compound	symmetry	system	measured	method	remark	result
ZrSSe	-	freestanding sheet	-	r2SCAN+rVV10	doubtful	IP 6.1 eV
orthorhombic ordered Zr0.5Ti0.5Si	Pmn21	(100) surface, 3.7 Å film	-	LDA	-	density of states within about 0.2 eV of the Fermi energy 0.761 states/eV per atom
SrCdZnAs2	P3m1	(11-20) surface, 8.6 Å film	-	PBEsol	-	conduction band minimum below the vacuum level 3.4 eV
monoclinic ordered Mg0.2Zn0.8Te	Cm	V_Te^0 defect (site 4 of 5), 30-atom cell, from the pure elements	-	MACE-MPA-0 (machine-learned potential)	-	formation energy E_f 2.9 eV
rutile TiO2	P42/mnm	(110) surface, 6.5 Å film	TiO2 (rutile, P42/mnm): electron affinity 4 eV	PBE	-	conduction band minimum below the vacuum level 5.0 eV
Ba2CaWO6	I4/m	-	-	r2SCAN+rVV10	-	E_f -3.1 eV atom⁻¹
PbSnSSe	R3m	(11-20) surface, 6.4 Å film	-	PBE0@PBE	-	calculated minimum vertical band gap 1.833 eV
tetragonal CuCoAl2	P4/mmm	(110) surface, 4.0 Å film	-	PBE	-	calculated VBM–CBM gap 0.0 eV
hexagonal GeO2	-	(0001) surface, 9.4 Å film	-	PBE	doubtful: it includes the strain energy of another functional's geometry	γ_surf 1.1 J m⁻²
orthorhombic MoHfAs2	Imm2	Sb_As defect (next to 2 Hf and 4 Mo), 1 in 18	-	PBEsol	doubtful: the average over energy may be far from the value at the Fermi level itself, and can even change the other way	density of states within about 0.4 eV of the Fermi energy 0.279 states/eV per atom
wurtzite BeO	P63mc	-	band gap 10.6 eV (wurtzite)	HSE06@PBE	-	calculated VBM–CBM gap 9.3 eV
HgZnS2	P3m1	In substituting for Hg (site 2 of 3), 1 in 9	-	PBE	doubtful	substitutional energy -0.4 eV
orthorhombic ordered Sn0.5Si0.5O2	Cmmm	V_Si^0 defect, 24-atom cell, from the pure elements	-	PBE	-	formation energy E_f 12.7 eV
ScAlGa2N4	R3m	neutral N vacancy (next to 6 Ga), under +0.8% of biaxial strain in the (0001) plane, 32-atom cell	-	PBE	-	average outward displacement of the defect's nearest neighbors 0.015 Å; max. displacement of host atoms 0.240 Å
trigonal Zr2HfCN2	P3m1	-	-	PBE	-	density of states within about 0.4 eV of the Fermi energy 0.297 states/eV per atom
orthorhombic MoTi3N2	Imm2	(010) surface, 4.1 Å film	-	PBEsol	-	γ_surf 2.0 J m⁻²
rhombohedral FeCo	R-3m	(11-20) surface, 6.2 Å film	-	PBE	-	WF 3.5 eV
monoclinic NiPdGe2	P21/m	(010) surface, 7.0 Å film	-	PBEsol	-	γ_surf 1.5 J m⁻²
monoclinic ordered Sn0.5Ge0.5S0.5Se0.5	P21/m	freestanding sheet, 2 layers	-	LDA	-	IP 4.9 eV
rhombohedral AlScO3	R3c	(11-20) surface, 10.1 Å film	-	PBEsol	-	conduction band minimum below the vacuum level 2.8 eV
tetragonal ordered Cd0.2Zn0.8Se	I-4m2	-	-	PBEsol	-	atomic volume 23 Å^3/atom
cubic Zn13Sr	Fm-3c	Au_Zn defect (12-fold site), 1 in 26	-	PBE+D3(BJ)	-	density of states within about 0.4 eV of the Fermi energy 0.156 states/eV per atom
monoclinic Ga2O3	-	(100) surface, 17.9 Å film	bulk Ga2O3 (β, C2/m): smallest direct gap 4.9 eV (ARPES)	HSE06@PBE	-	calculated minimum vertical band gap 3.981 eV
WC-type NbN	-	(11-20) surface, 8.8 Å film	NbN (phase not stated): work function 3.92 eV	r2SCAN+rVV10	-	WF 4.2 eV